In experiments on SnO2 (cassiterite, P42/mnm), the density is 7 g/cm³ (synthetic). At the PBEsol level, SnO2 in C2/c shows a density of 5.206 g/cm³, a mean distance to the nearest neighbour of 1.972 Å, a lattice constant a of 9.745 Å, a lattice constant b of 5.521 Å, a lattice constant c of 7.291 Å and a β of the conventional cell of 101.4 °.
At the B3LYP level, orthorhombic Hf2TiSnO8 in Immm, No. 71 shows a theoretical band gap of 3.81 eV.
At the BLYP level, rhombohedral ordered Zr0.2Ti0.8N in R-3m, No. 166 (remark: doubtful: it includes the strain energy of another functional's geometry) shows an energy of formation of -1.87 eV/atom.
At the vdW-DF2 level, rhombohedral BiAlO3 in R3c (+1.2% uniaxial strain along [0001]) shows a theoretical band gap of 3.03 eV.
At the PBEsol level, ScAlO3 in I4/mcm (at 6 GPa) shows a change in volume of -2.716 %.
According to GFN1-xTB (tight binding), Ge5Si in Imm2 (+0.5% biaxial strain in the (001) plane) (remark: without LO-TO splitting) has a top optical phonon of 308 cm-1.
According to PET-MAD-S 1.6 (machine-learned potential), a nanosheet of ordered GaTe0.25Se0.25S0.5 (+2% biaxial strain in its plane) has an energy relative to the unstrained cell of 6.782 meV/atom and a mean in-plane stress, positive in tension of 1.700 N/m.
According to PBEsol, rhombohedral Lu4Ti3O12 in R-3, No. 148 (-3% biaxial strain in the (0001) plane) has a volume of 10.7 Å³/atom.
Experiment gives Sr2MgWO6 (I4/m) an optical gap of 3.6 eV (at room temperature, from the onset of optical absorption). At the AM05 level, cubic Sr2MgWO6 shows a theoretical smallest direct gap of 2.942 eV.
According to LAK, monoclinic ordered MoS0.75Se0.75Te0.5 in Pm, No. 6 has a theoretical smallest direct gap of 1.038 eV.
At the optB88-vdW level, monoclinic TaVH in Cm, No. 8 shows a theoretical band gap of 0.00 eV.
Experimentally, unstrained Fe3PO7 (R3m) has a volume of 11.54 Å³/atom (diffraction). At the PET-OMat-S (machine-learned potential) level, grattarolaite (Fe3PO7) in R3m, No. 160 (-1.5% biaxial strain in the (0001) plane) (remark: not the ground state) shows a volume of 11.9 Å³/atom.